Calculated properties

| formula | symmetry | system | lab value | functional | remark | result |
|---|---|---|---|---|---|---|
| Bi3SbTe6 | R3m | - | - | DFT-LDA | - | volume 32.7 Å³/atom |
| Ga4Al2N3P3 | P3m1 | at 3 GPa | - | DFT (PBEsol) | - | lattice constant a 3.469 Å; lattice constant c 17.23 Å; density 4.326 g/cm³; mean distance to the nearest neighbour 2.076 Å; shortest distance from Al to its first shell of neighbours 2.048 Å; longest distance from Al to its first shell of neighbours 2.329 Å |
| InAl2N3 | Cm | -0.8% biaxial strain in the (100) plane | - | PET-OMat-S+D3(BJ) (machine-learned potential) | - | energy relative to the unstrained cell 1.482 meV/atom; mean in-plane stress, positive in tension -2.541 GPa |
| ZrWS4 | P-6m2 | - | - | DFT-LDA | doubtful: it includes the strain energy of another functional's geometry | formation energy -1.19 eV/atom |
| GeBiSbTe4 | R-3m | - | band gap 0.2 eV (trigonal) | rVV10 | - | calculated smallest direct gap 0.388 eV |
| FeCuBC | Amm2 | - | - | PET-OMat-S (machine-learned potential) | not the ground state | formation energy 0.36 eV/atom |
| PtCoO2 delafossite | - | - | - | DFT (PBE) | - | volume 10.6 Å³/atom |
| PbS | P63mc | - | PbS (Fm-3m): highest zone-centre phonon 65.04 cm⁻¹ (300 K, zone-centre TO phonon) | rev-vdW-DF2 | without LO-TO splitting | highest zone-center phonon 237 cm-1 |
| CuIn2SnO6 | P-6m2 | on the lattice of CdIn2SnO6 | - | DFT (r2SCAN) | - | density of states within about 0.2 eV of the Fermi level 0.102 states/eV per atom; largest spin moment on one atom 0.771 μB |
| tetrataenite (NiFe) | - | - | Fe0.5Ni0.5 (alloy, Fm-3m): ordered moment 2.6 μB (for Fe, neutron diffraction and magnetometry) | DFT (PBEsol) | - | density of states within about 0.2 eV of the Fermi level 0.620 states/eV per atom; mean Fermi velocity 4.498 10⁵ m/s; spin polarisation near the Fermi level -35.24 %; largest spin moment on one atom 2.565 μB |
| MnSe | P63/mmc | +2.4% biaxial strain in the (11-20) plane | - | RPBE | not the ground state | density of states within about 0.2 eV of the Fermi level 0.636 states/eV per atom; mean Fermi velocity 4.134 10⁵ m/s; spin polarisation near the Fermi level 4.99 %; largest spin moment on one atom 3.726 μB |
| TiCu | P-6m2 | -2.4% biaxial strain in the (0001) plane | - | EAM (force field) | doubtful: it relaxed to a cell whose proportions differ from the given one's by over 8% | energy relative to the unstrained cell 11.66 meV/atom; mean in-plane stress, positive in tension -5.440 GPa |
| GaAlBN3 | P3m1 | at 3 GPa | - | PET-MAD-S 1.6 (machine-learned potential) | - | volume 9.1 Å³/atom |
| In2Ga2AsPSb2 | Pm | - | - | PET-OMat-S+D3(BJ) (machine-learned potential) | - | elastic Debye temperature 237.7 K |
| Rb3VO3F2 | Fmm2 | - | - | PBE+U | - | lattice constant a 11.12 Å; lattice constant b 12.22 Å; lattice constant c 10.96 Å |
| NbCo6Ge6 | P6/mmm | - | - | DFT (r2SCAN) | - | calculated band gap 0.00 eV |
| rutile TiO2 | P42/mnm | - | volume 10.41 Å³/atom (diffraction) | PET-OMAD-S (machine-learned potential) | - | volume 10.3 Å³/atom |
| Pb2ZrTaO6 | P4/mmm | - | - | DFT-LDA | - | density of states within about 0.2 eV of the Fermi level 0.444 states/eV per atom |
| Mg2CdZn2O5 | R3m | +0.75% biaxial strain in the (10-10) plane | - | PET-OMAD-S (machine-learned potential) | - | energy relative to the unstrained cell 0.788 meV/atom; mean in-plane stress, positive in tension 1.340 GPa |
| FeAg | R-3m | +0.8% biaxial strain in the (10-10) plane | - | DFT (PBE) | - | volume 15.3 Å³/atom |
| AuSbSSe | R3m | at 4 GPa | - | PBE+D3 | doubtful: the gap is so narrow that the bands may be inverted | hole mass (harmonic mean over directions) 0.492 m_e |
| Pb3HfSn2O9 | Cmmm | - | - | DFT (PBEsol) | doubtful | hole mass (harmonic mean over directions) 1.601 m_e |
| In2GaP3 | Imm2 | - | - | HSEsol | - | calculated band gap 1.37 eV |
| Sn2CdZnO4 | P4/mmm | - | - | SevenNet-0 (machine-learned potential) | - | volume 14.3 Å³/atom |